First-principles data

AM05 run on chalcopyrite LiInTe2 (I-42d), neutral H interstitial, 32-atom cell finished: calculated largest energy gap near the Fermi level = 1.301 eV, calculated E_LUMO − E_HOMO = 0.000 eV [experimental value: undoped LiInTe2 (tetragonal, I-42d): band gap = 1.5 eV (direct)]
HSE06@PBE run on ordered ZnS0.5Se0.5 (P-4m2), v_{S}^0 defect, simulation box of 32 atoms finished: calculated largest energy gap near the Fermi level = 2.715 eV, calculated E_LUMO − E_HOMO = 2.715 eV
DFT-HSE06 run on ordered MgSn0.5Si0.5O3 (R3) finished: calculated largest energy gap near the Fermi level = 5.458 eV, calculated E_LUMO − E_HOMO = 5.458 eV
HSEsol run on Ge5Si (P3m1), As_{Si} defect (site 2 of 2), 1 out of 6 (remark: doubtful: the moment doesn't fit the electron count, so bands are partly filled on this k-mesh) finished: calculated largest energy gap near the Fermi level = 0.204 eV, calculated E_LUMO − E_HOMO = 0.000 eV, total magnetic moment per cell = 0.502 μ_B, largest single-site spin moment (m_max) = 0.033 μ_B
revPBE run on MgF2 (Pa-3), S_{F} defect, 1 out of 16 finished: calculated largest energy gap near the Fermi level = 3.886 eV, calculated E_LUMO − E_HOMO = 1.254 eV [experimental value: undoped MgF2 (P42/mnm): band gap = 12.4 eV (reflectance)]
PBEsol0 run on alpha-BiB3O6 (C2), v_{O}^0 defect (site 2 of 3), simulation box of 30 atoms finished: calculated largest energy gap near the Fermi level = 4.556 eV, calculated E_LUMO − E_HOMO = 4.556 eV [experimental value: undoped BiB3O6 (C2): band gap = 4.55 eV (single crystal)]
DFT-r2SCAN run on rhombohedral KNbO3, Cl_{O} defect, Cl doping level: 16.7% finished: calculated largest energy gap near the Fermi level = 1.675 eV, calculated E_LUMO − E_HOMO = 0.000 eV
HSE03 run on Sr3HfTi2O9 (P-3m1), Bi_{Ti} defect, 1 out of 4 finished: calculated largest energy gap near the Fermi level = 1.533 eV, calculated E_LUMO − E_HOMO = 0.671 eV, total magnetic moment per cell = 0.990 μ_B, largest single-site spin moment (m_max) = 0.248 μ_B
DFT-r2SCAN run on ordered W0.5Mo0.5SeTe (P3m1), Nb_{W} defect, 1 out of 4 finished: calculated largest energy gap near the Fermi level = 0.254 eV, calculated E_LUMO − E_HOMO = 0.000 eV
B3LYP run on ScIn2AlGa2N6 (Cm) finished: calculated largest energy gap near the Fermi level = 2.844 eV, calculated E_LUMO − E_HOMO = 2.844 eV
r2SCAN+D3(BJ) run on InOBr (Pmmn), S substituting for Br, 25% S finished: calculated largest energy gap near the Fermi level = 1.302 eV
DFT-PBE run on ordered Na0.5Li0.5NbO3 (R3), Hg_{Li} defect, 1 out of 4 finished: calculated largest energy gap near the Fermi level = 2.082 eV, calculated E_LUMO − E_HOMO = 0.205 eV
PBE+D3(BJ) run on Ti2CO2 (I-4m2), As substituting for C, 1 in 5 (remark: doubtful: the moment doesn't fit the electron count, so bands are partly filled on this k-mesh) finished: calculated largest energy gap near the Fermi level = 0.643 eV, calculated E_LUMO − E_HOMO = 0.000 eV
DFT-PBE run on defect chalcopyrite CdGa2S4 (I-4), Si_{Ga} defect (site 2 of 2), 1 out of 10 finished: calculated largest energy gap near the Fermi level = 2.005 eV, calculated E_LUMO − E_HOMO = 0.000 eV [experimental value: undoped CdGa2S4 (I-4): band gap = 3.44 eV (298 K, direct; nature of gap disputed, absorption)]
PBE0 run on AgCrSe2 (R3m), Rb_{Ag} defect, 1 out of 7 finished: calculated largest energy gap near the Fermi level = 1.484 eV, calculated E_LUMO − E_HOMO = 1.484 eV, total magnetic moment per cell = 21 μ_B, largest single-site spin moment (m_max) = 3.291 μ_B [experimental value: undoped AgCrSe2 (ordered layered phase, R3m): band gap = 0.5 eV (single crystal, optical conductivity from reflectivity)]
DFT-PBEsol run on fluorite-type SrCl2 (Fm-3m), Br substituting for Cl, 1 in 16 finished: calculated largest energy gap near the Fermi level = 4.989 eV, calculated E_LUMO − E_HOMO = 4.989 eV [experimental value: undoped SrCl2 (Fm-3m): band gap = 7.5 eV (Cl K and L2)]
HSE06@PBE run on WS2, v_{W}^0 defect in a sheet, simulation box of 36 atoms (remark: doubtful) finished: calculated largest energy gap near the Fermi level = 0.978 eV
DFT (LDA) run on Mg6As2BiSb (C2), v_{As}^0 defect (site 1 of 2), simulation box of 30 atoms (remark: doubtful: the moment doesn't fit the electron count, so bands are partly filled on this k-mesh) finished: calculated largest energy gap near the Fermi level = 0.280 eV, calculated E_LUMO − E_HOMO = 0.000 eV
HSE06@PBE run on SiO2 (Ima2), neutral O vacancy (site 3 of 3), 36-atom cell finished: calculated largest energy gap near the Fermi level = 6.588 eV, calculated E_LUMO − E_HOMO = 6.588 eV [experimental value: undoped SiO2 (phase not stated): band gap = 9.0 eV (300 K)]
DFT-PBE run on Al3AsSb2 (P3m1), Se_{Sb} defect (site 1 of 4), 1 out of 12 finished: calculated largest energy gap near the Fermi level = 0.300 eV, calculated E_LUMO − E_HOMO = 0.000 eV
HSE06@PBE run on ordered Ga0.75Al0.25N (P3m1) finished: calculated largest energy gap near the Fermi level = 3.685 eV, calculated E_LUMO − E_HOMO = 3.685 eV [experimental value: Ga0.75Al0.25N (alloy, P63mc): band gap = 3.95 eV (film, 106 nm, 300 K, spectroscopic ellipsometry)]
DFT-HSE06 run on PbBr2, Sb_{Pb} defect in a sheet, Sb doping level: 11.1% finished: calculated largest energy gap near the Fermi level = 2.568 eV, calculated E_LUMO − E_HOMO = 0.463 eV, largest single-site spin moment (m_max) = 0.294 μ_B
DFT-PBEsol run on In2GaP3 (P3m1) finished: calculated largest energy gap near the Fermi level = 0.535 eV, calculated E_LUMO − E_HOMO = 0.535 eV
DFT-HSE06 run on SnO2 (I-42d) finished: calculated largest energy gap near the Fermi level = 4.016 eV, calculated E_LUMO − E_HOMO = 4.016 eV [experimental value: SnO2 (tetragonal): band gap = 3.6 eV (bulk value)]
GFN1-xTB (tight binding) run on GeSi2 (C2/m), Sn_{Si} defect (site 3 of 4), 1 out of 16 finished: calculated largest energy gap near the Fermi level = 0.212 eV, calculated E_LUMO − E_HOMO = 0.212 eV
DFT-r2SCAN run on Zn6S5Se (P3m1) finished: calculated largest energy gap near the Fermi level = 2.039 eV, calculated E_LUMO − E_HOMO = 2.039 eV
DFT-PBEsol run on ordered Ga0.5Al0.5N (P4/mmm), v_{N}^0 defect (next to 4 Al and 2 Ga), +0.8% biaxial strain in the (001) plane, 32-atom supercell (remark: doubtful) finished: calculated largest energy gap near the Fermi level = 1.059 eV
DFT-PBE run on M'-type YTaO4, v_{Y}^0 defect, simulation box of 24 atoms finished: calculated largest energy gap near the Fermi level = 3.202 eV, calculated E_LUMO − E_HOMO = 0.102 eV [experimental value: YTaO4 (P2/c): optical gap = 5.1 eV (at an unstated temperature, from absorption and luminescence, on a powder)]
DFT-HSE06 run on ordered W0.5Mo0.5S2 (P-6m2), (0001) biaxial strain, ε_∥ = +2% finished: calculated largest energy gap near the Fermi level = 1.102 eV, calculated E_LUMO − E_HOMO = 1.102 eV [experimental value: unstrained W0.5Mo0.5S2 (alloy, P63/mmc): band gap = 1.4 eV (photoluminescence at ambient conditions)]
AM05 run on ordered W0.75Mo0.25O3 (P4) finished: calculated largest energy gap near the Fermi level = 0.261 eV, calculated E_LUMO − E_HOMO = 0.261 eV
mBJ run on cubic SrTiO3 (Pm-3m), Ta substituting for Ti, 1 in 7 finished: calculated largest energy gap near the Fermi level = 3.044 eV, calculated E_LUMO − E_HOMO = 0.000 eV [experimental value: undoped SrTiO3 (cubic perovskite, Pm-3m): band gap = 3.2 eV]
LAK run on Cd2ZnSTe2 (P3m1) finished: calculated largest energy gap near the Fermi level = 0.901 eV, calculated E_LUMO − E_HOMO = 0.901 eV